First-principles data

## ordered Cd0.5Hg0.5Te (space group R3m)
revPBE+D3 results
V/N: 36 A^3/atom

## α-LiAlO2 (space group R-3m)
DFT (PBE) results
hole eff. mass (directional harmonic avg.): 1.790 mₑ

## ZrMoSi4 (space group Cmme)
r2SCAN meta-GGA results
electronic DOS in a window of about ±0.4 eV centered on the Fermi energy: 0.249 states/eV per atom

## Ca3ZnSe4 (space group Pm-3m)
mBJ results
theoretical E_g^dir: 0.459 eV

## AlLuTa2O8 (space group P2)
SCAN results
hole eff. mass (directional harmonic avg.): 1.767 mₑ

## ordered Zr0.6Ti0.4N (space group C2/m)
AM05 results
electronic DOS in a window of about ±0.2 eV centered on the Fermi energy: 0.409 states/eV per atom

## 3C-SiC (space group F-43m)
DFT (PBEsol) results
remark: doubtful: it includes the strain energy of another functional's geometry
formation energy from the elements: -0.3 eV/atom
observed: formation enthalpy = -66.9 kJ/mol (cubic, 298 K)

## γ-TeO2, -1% biaxial strain in the (100) plane
SevenNet-l3i5 (machine-learned potential) results
V/N: 16 A^3/atom
observed: unstrained TeO2 (P212121): volume = 15.23 Å³/atom (diffraction)

## CsCu4As3 (space group P4/mmm)
r2SCAN meta-GGA results
formation energy from the elements: -0.2 eV/atom

## BaHfO2 (space group R3m)
DFT (PBE) results
remark: doubtful
electronic DOS in a window of about ±0.2 eV centered on the Fermi energy: 0.214 states/eV per atom

## TaMoS2Se2 (space group P3m1)
optB88-vdW results
theoretical band gap E_g: 0.0 eV

## Zr2GeSiS2 (space group P-4m2), +0.8% biaxial strain in the (001) plane
DFT (PBEsol) results
lowest q = 0 optical phonon frequency ν_opt (minus sign if imaginary): 125.7 cm^-1

## GeSi3C6 (space group Cm), -1% biaxial strain in the (001) plane
DFT (PBE) results
lattice constant a: 16.73 Å
b-axis length: 2.793 Å
lattice constant c: 4.302 Å
ρ: 3.900 g/cm³
nearest-neighbor distance averaged over all atoms: 1.713 Å
shortest Ge–X distance (X in the first shell): 2.178 Å

## GaAl7P8 (space group Pm), -1% uniaxial strain along [010]
r2SCAN meta-GGA results
V/N: 20 A^3/atom

## HfTi4V2N7 (space group R3m)
rVV10 results
electronic DOS in a window of about ±0.4 eV centered on the Fermi energy: 0.544 states/eV per atom

## MoAlN2 (space group P4/mmm)
PET-OMAD-S (machine-learned potential) results
V/N: 9 A^3/atom

## InAlAsBi (space group Pmm2), -2% biaxial strain in the (100) plane
r2SCAN0 results
theoretical E_g^dir: 1.106 eV

## Hg3Sb (space group Pmmm), at 4 GPa
DFT (PBEsol) results
V/N: 23 A^3/atom

## HgIn2Te4 (space group Aem2)
DFT-LDA results
V/N: 34 A^3/atom
observed: HgIn2Te4 (I-4): volume = 33.81 Å³/atom (diffraction)

## ordered InP0.5Sb0.5 (space group P-4m2)
PBEsol+D3(BJ)-ATM results
remark: doubtful
single-crystal elastic constant C44: 30.49 GPa
Voigt-Reuss-Hill Poisson ratio ν_VRH: 0.326
empirical Vickers hardness estimate: 3.389 GPa
polycrystalline P-wave velocity: 3.981 km s⁻¹
transverse elastic wave velocity in the polycrystal: 2.022 km s⁻¹
θ_D from the mean sound velocity: 219.8 K

## ZrSnS4, two-dimensional structure, +2% uniaxial strain in its plane, at right angles to a shortest lattice vector
DFT (PBE) results
remark: doubtful: the gap is so narrow that the bands may be inverted
hole eff. mass (directional harmonic avg.): 0.346 mₑ

## Sr2TiRuO6 (space group I4/m), on the lattice of Sr2HfRuO6
HSE06 hybrid DFT results
theoretical band gap E_g: 0.0 eV

## ThTc2Si2 (space group I4/mmm), -1.6% biaxial strain in the (001) plane
WC+SOC results
electronic DOS in a window of about ±0.2 eV centered on the Fermi energy: 0.968 states/eV per atom

## 6H-ZnS (space group P6_3mc)
DFT-LDA results
V/N: 19 A^3/atom
observed: ZnS (10-layer polytype, P63mc): volume = 19.76 Å³/atom (diffraction)

## GeHf2N4 (space group Pm)
SevenNet-0 (machine-learned potential) results
B_0: 126 GPa

## InGaAlSb3 (space group P3m1)
MACE-MPA-0+D3(BJ) (machine-learned potential) results
formation energy from the elements: -0.1 eV/atom

## CO2 (space group P6_222), at 12 GPa
HSE06 hybrid DFT results
theoretical E_g^dir: 8.864 eV

## cubic CsPbBr3 (space group Pm-3m), +2% uniaxial strain along [110], other dimensions held
DFT (PBEsol) results
strain energy per atom: 1.489 meV/atom
σ_uniaxial (tensile > 0): 0.625 GPa

## Ge7C (space group P3m1)
DFT (PBEsol) results
electronic DOS in a window of about ±0.2 eV centered on the Fermi energy: 0.083 states/eV per atom

## In3Ga2AlN6 (space group Cm), +1% uniaxial strain along [001]
GFN1-xTB (tight binding) results
strain energy per atom: 0.392 meV/atom
σ_uniaxial (tensile > 0): 0.864 GPa

## In2GaPAs2 (space group P3m1)
SevenNet-l3i5 (machine-learned potential) results
remark: without LO-TO splitting
highest Γ-point phonon frequency: 329 cm^-1

## SnZnS2 (space group P-6m2), on the lattice of PbZnS2
rev-vdW-DF2 results
nearest-neighbor distance averaged over all atoms: 2.446 Å
⟨d_NN⟩ (Sn site, 3-fold coordination): 2.647 Å